DFT results

compound, symmetry, experiment, method, K_0 [GPa]
CuBiO2, "C2/c, monoclinic", -, r²SCAN+U, 30
ZnSb2, "P2_1/c, monoclinic", -, r²SCAN, 44
TiW2, I4/mmm, -, r²SCAN, 224
AlMn4Si3, "R3, rhombohedral", -, r²SCAN, 166
Ta7LaO19, "P-6c2, hexagonal", -, r²SCAN, 201
half-Heusler FeTaSb, -, -, r²SCAN, 190
W2Si3O12, C2/c, -, r²SCAN, 39
AcLaO2Te, "P3m1, trigonal", -, r²SCAN+rVV10, 85
Zr3Os4Al, R-3m, -, r²SCAN, 225
ZrTe3, P21/m, -, r²SCAN+rVV10, 34
Ti2Nb3Co4CuGe5, C2, -, r²SCAN, 176
CaAs2O6, Pnma, -, r²SCAN, 178
HgZn2Se3, Cc, -, r²SCAN, 60
YTlTe4, "I4/mcm, tetragonal", -, r²SCAN, 33
AlK6O3, "P-1, triclinic", -, r²SCAN, 6
Al3Ca3SrSi5, "P-6m2, hexagonal", -, r²SCAN, 61
MgAg3, R-3m, -, r²SCAN, 88
Pt5P5HS5Cl2, "Cc, monoclinic", -, r²SCAN, 39
Hf3Si, "P4_2/n, tetragonal", -, r²SCAN, 133
IrSrO3, "Cmcm, orthorhombic", IrSrO3 (Pnma): bulk modulus = 187.1 GPa, r²SCAN, 173
VRuO4, "P-42_1m, tetragonal", -, r²SCAN, 245
AgKS, "Pnma, orthorhombic", -, r²SCAN+rVV10, 17
GaY4La2Li2, "I4/mmm, tetragonal", -, r²SCAN, 32
CuPdO2, P42/mmc, -, r²SCAN+U, 171
YTe2, "P4/nmm, tetragonal", -, r²SCAN+rVV10, 65
InBiSe2, "C2, monoclinic", -, r²SCAN, 20
PtGa2O5, C2/m, -, r²SCAN, 113
Bi4Li10Te3, "P4/mmm, tetragonal", -, r²SCAN+rVV10, 33
MgGa2SnP4, I-4, -, r²SCAN, 74
BiTlTe2, "P6_3/mmc, hexagonal", -, r²SCAN+rVV10, 35
HgCuAgGeTe4, "I-4, tetragonal", -, r²SCAN+rVV10, 51
Mn2SrOTe2, "Pmmn, orthorhombic", -, r²SCAN+rVV10, 42